DFT results

Crystal, Space group, Case, Method, Computed E_gap [eV], expt.
Y6ZnS5, P4/nmm, without spin polarization, r2SCAN, 0.00, -
Bi8Al2CrSi9O36, Pm, -, HSE06, 2.71, -
K2MgZnAs2, Ibam, -, DD-r²SCANH with spin-orbit coupling, 2.05, -
InGaN2, P-421m, -, HSE06, 1.05, "In0.5Ga0.5N (alloy, wurtzite, P63mc): band gap 1.75 eV (film, 295 K, optical absorption)"
Pd3Se2, R32, -, HSE06, 0.00, -
Fe8SnSe18, Pnnm, -, HSE06, 0.33, -
Hg6Al(BF4)As2Te2F4, P3m1, -, r²SCAN+rVV10, 2.64, -
Cu16Zn8GeSi8Te15S16, P1, -, r²SCANh, 0.55, -
NaSc2B3, P-3m1, -, r²SCAN+rVV10, 0.00, -
BaThS3, Cmcm, -, HSE06, 2.79, -
HfGeO4, C2, -, r2SCAN, 3.74, -
Cu2Al2HTe4, C2, without spin polarization, r²SCAN+rVV10, 0.00, -